DFT results

Formula & Space group & Method & Remark & Result & measured \\
\hline
tetragonal Ba₂ZnF₆ & I4/mmm & r2SCAN0 & - & calculated smallest valence-to-conduction band separation at the same k-point 9.56 eV; mass density 5.63 g/cm3; energy above the convex hull of competing phases 7 meV/atom & - \\
tetragonal Bi₂CrO₆ & I4̄2m & r2SCAN+rVV10 & - & formation energy from the elements -1.55 eV/atom & - \\
NiCoO3 & R3 & r2SCAN+rVV10 & - & magnetic moment per atom 0.20 μB/atom & - \\
cubic Ar₂KRuF₆ & Fm3̄m & r2SCAN & - & formation energy from the elements -1.90 eV/atom & - \\
tetragonal BaMgPH & P4/nmm & G₀W₀@r2SCAN & - & calculated E_g,dir − E_g (G0W0, no excitonic effects) 0.04 eV & - \\
rhombohedral CrRuCl₆ & R3̄ & r2SCAN+U & the magnetic order is undecided & magnetic moment per atom 0.25 μB/atom & - \\
tetragonal BaLa₂NiO₅ & I4/mcm & PBE & - & mass density 6.60 g/cm3; energy above the convex hull of competing phases 98 meV/atom; crystal binding energy relative to isolated atoms 6.02 eV/atom & - \\
monoclinic alumina (Al₂O₃) & C2/m & r2SCAN+U & - & mean atomic volume 9.1 Å^3/atom & volume = 9.37 Å³/atom (diffraction) \\
monoclinic CrPu₂VO₆ & P2₁/c & r2SCAN & - & magnetic moment per atom 0.90 μB/atom & - \\
BaPd(IO3)4 & P1 & PBE & - & mass density 4.80 g/cm3; energy above the convex hull of competing phases -8 meV/atom; crystal binding energy relative to isolated atoms 3.35 eV/atom & - \\
Lu2SnTe4 & P4122 & r2SCAN+rVV10 & - & magnetic moment per atom 0.00 μB/atom & - \\
cubic CsK₂As & Fm3̄m & r2SCAN+rVV10 & - & calculated energy gap 1.61 eV & - \\
tetragonal titanium tetrafluoride (TiF₄) & I4/mmm & r2SCAN & - & calculated smallest valence-to-conduction band separation at the same k-point 3.51 eV & - \\
triclinic RbEuAs₂O₇ & P1 & r2SCAN & - & mean atomic volume 18.3 Å^3/atom & - \\
tetragonal Hf₄NiCu & I422 & r2SCAN & - & formation energy from the elements -0.20 eV/atom & - \\
monoclinic AgAuBr₄ & C2/c & HSE06 & - & calculated smallest valence-to-conduction band separation at the same k-point 1.48 eV & - \\
triclinic IBrCl₂ & P1̄ & rev-vdW-DF2 & - & mean atomic volume 31.7 Å^3/atom & - \\
AgSc3Ru2Te3 & Imm2 & r2SCAN & - & mass density 7.13 g/cm3; energy above the convex hull of competing phases 228 meV/atom; crystal binding energy relative to isolated atoms 4.53 eV/atom & - \\
tetragonal DyPdPtIn & P4/nmm & PBE & - & bulk modulus B_0 113 GPa & - \\
tetragonal LiCuO & P4/mmm & r2SCAN+rVV10 & - & mass density 4.74 g/cm3; energy above the convex hull of competing phases 114 meV/atom; crystal binding energy relative to isolated atoms 4.06 eV/atom & - \\
MoB2O6 & Pmn21 & r2SCAN+U & - & calculated smallest valence-to-conduction band separation at the same k-point 3.63 eV & - \\
Ti2MoB6 & P6/mmm & r2SCAN & - & magnetic moment per atom 0.00 μB/atom & - \\
tetragonal CaMnAs₂ & P4/nmm & r2SCAN & - & largest atom-resolved magnetic moment 3.81 μ_B; magnetic polarization J 0.00 T; abs(P(E_F)) 0.0 %; energetic preference for ferromagnetism over the lowest-lying alternative ordering -512 meV per magnetic atom & - \\
monoclinic Cs₃FeO₃ & C2/m & r2SCAN+rVV10 & - & mass density 5.26 g/cm3; crystal binding energy relative to isolated atoms 3.88 eV/atom & - \\